First-principles data

HSE06 run on cubic spinel Zn2GeO4 (space group Fd-3m) finished: calculated energy gap = 3.45 eV [lab value: Zn2GeO4 (willemite, R-3): band gap = 4.6 eV]
HSE06 run on ordered In0.5GaAl0.5O3 (space group R-3, #148), +1.5% equibiaxial strain in (0001) finished: calculated energy gap = 4.10 eV
PBEsol+DMFT run on Ni3Si (space group Pm-3m), +6.75% shear strain between [110] and [001] finished: calculated energy gap = 0.00 eV [lab value: unstrained Ni3Si (Pm-3m): band gap = 0 eV (metallic, no gap)]
r2SCANh run on stannite SnCdCu2Te4 finished: calculated energy gap = 0.71 eV
HISS run on lanthanum palladium silicide LaPd2Si (space group R-3m, #166), lattice parameters set to LaPd2Ga values finished: calculated energy gap = 0.00 eV
HSE06 run on zirconium platinum germanide ZrPtGe2 (space group P4/nmm, #129), lattice parameters set to ZrCoGe2 values finished: calculated energy gap = 0.00 eV
HSE12 run on CdAl4P4S (space group R3m) finished: calculated energy gap = 2.73 eV
HSE06 run on MnAsSe4 (space group P-1, #2) finished: calculated energy gap = 0.00 eV
HSE06 run on manganese rhenium iron boride Mn2ReFeB4 (space group Pm, #6) finished: calculated energy gap = 0.00 eV
TASK run on SrGeN2 (space group I-42d, #122) finished: calculated energy gap = 4.27 eV
HSE06 run on YMg5 intermetallic (space group P6/mmm, #191) finished: calculated energy gap = 0.00 eV
HSE06 run on ordered Cd0.25Zn0.75S0.75Te0.25 (space group Cm, #8) finished: calculated energy gap = 1.21 eV
OFR2 run on TaRh intermetallic (space group Pnma, #62) finished: calculated energy gap = 0.00 eV [lab value: TaRh (phase not stated): band gap = 0 eV (a metal, no gap)]
LDA (VWN) run on BaPdSn intermetallic (space group P6_3/mmc, #194), lattice parameters set to BaCuSn values finished: calculated energy gap = 0.00 eV
HSE06 run on cubic diamond (C), +3.38% shear deformation between [001] and [110] finished: calculated energy gap = 5.22 eV [lab value: unstrained C (diamond, Fd-3m): band gap = 5.47 eV]
HSE06 run on ordered ZrSiTe0.5Se0.5 (space group P4mm, #99), +2% biaxial (110) strain at constant perpendicular cell length finished: calculated energy gap = 0.00 eV
r2SCAN run on PtAu3 intermetallic (space group P-6m2, #187) finished: calculated energy gap = 0.00 eV
DD-r2SCANH run on MgNaKSiS4 (space group I222, #23) finished: calculated energy gap = 5.56 eV
HSE12s+SOC run on ordered Ga0.25Al1.75NSb (space group R3m, #160) finished: calculated energy gap = 0.00 eV
DD-RSH-CAM run on AlInGa2S4Se2 (space group P1), +0.8% uniaxial strain along [010] finished: calculated energy gap = 2.10 eV
PBEsol run on ordered Ga0.75Al0.25P0.25As0.75 (space group P3m1, #156), +1% equibiaxial strain in (0001) finished: calculated energy gap = 0.69 eV
WC run on ordered Hg0.5Zn0.5Te (space group P-4m2, #115) finished: calculated energy gap = 0.00 eV
optB86b-vdW run on copper vanadium oxide Cu3V2O8 (space group P-1, #2) finished: calculated energy gap = 0.00 eV [lab value: band gap = 2.18 eV (powder, diffuse reflectance)]
HSE12s run on Sb4GaP4As (space group Imm2, #44) finished: calculated energy gap = 0.00 eV
GW (G0W0 from HSE06) run on Cs5AuO2Se (space group P4/mmm), on the lattice of Cs5AuO2Te finished: calculated energy gap = 2.43 eV
PBE0 run on gold lead arsenide AuPbAs (space group R3m, #160) finished: calculated energy gap = 0.86 eV
optB86b-vdW run on YAlIn2N4 (space group P-42m) finished: calculated energy gap = 0.67 eV
HSE06+D3 run on Li2H6PtO6 (space group P-3, #147), -0.75% equibiaxial strain in (0001) finished: calculated energy gap = 4.60 eV
r2SCAN run on calcium magnesium sulfide CaMg2S3 (space group C2/m, #12) finished: calculated energy gap = 3.28 eV
GW (G0W0 from HSE06) run on Al2Tl2SSe3 (space group P3m1), -1% biaxial strain in the (0001) plane finished: calculated energy gap = 0.43 eV
HSE06 run on scandium gold copper germanide Sc2AuCuGe2 (space group P3m1, #156) finished: calculated energy gap = 0.00 eV
HSE12 run on Zn2ScSbS6 (space group R3, #146) finished: calculated energy gap = 1.62 eV